Calculated properties

When monoclinic Hf₂Zr₄C₄O₃ (space group P2₁/m) is calculated with PBEsol, the bulk modulus B0 is 220 GPa.

In the lab, NiTe2 (P-3m1) shows a bulk modulus of 53.3 GPa (synchrotron powder XRD at room temperature). When cubic NiTe₂ (space group Pa3̄) is calculated with r²SCAN, the bulk modulus B0 is 50 GPa.

When tetragonal HoPaO₄ (space group I4₁/amd) is calculated with r²SCAN, the bulk modulus B0 is 216 GPa.

We ran r²SCAN on Sr2Th2GeSe3 (space group I4/mmm) and found that its bulk modulus B0 is 71 GPa.

We ran r²SCAN on hexagonal Ba₆IrGa₂ (space group P6̄2m) and found that its bulk modulus B0 is 21 GPa.

When cubic Sr₃Al₂Si₃O₁₂ (space group Ia3̄d) is calculated with r²SCAN, the bulk modulus B0 is 163 GPa.

When tetragonal VGaAl₂ (space group I4/mmm) is calculated with r2SCAN+rVV10, the bulk modulus B0 is 135 GPa.

We ran r²SCAN on monoclinic Ir₇CuGe₈ (space group Pm) and found that its bulk modulus B0 is 178 GPa.

We ran r²SCAN on monoclinic Ca₃MgCdO₅ (space group Cm) and found that its bulk modulus B0 is 126 GPa.

We ran r²SCAN on HfTi2C2 (space group P-3m1) and found that its bulk modulus B0 is 159 GPa.

When trigonal Na₃Ga₃WO₆(AsO₄)₂ (space group P321) is calculated with r²SCAN, the bulk modulus B0 is 64 GPa.

When tetragonal RbK₂Tl₂In₂I₇ (space group I4/mmm) is calculated with r²SCAN, the bulk modulus B0 is 14 GPa.

When rhombohedral Ti₃N₂Cl₂ (space group R3̄m) is calculated with r²SCAN, the bulk modulus B0 is 53 GPa.

We ran r²SCAN on rhombohedral NiCr₃Ru₄(BO₃)₈ (space group R3̄) and found that its bulk modulus B0 is 212 GPa.

We ran r²SCAN on Ru4IrSi5 (space group R-3m) and found that its bulk modulus B0 is 277 GPa.

When NH4CdCl3-type RbSnI₃ is calculated with r2SCAN+rVV10, the bulk modulus B0 is 16 GPa.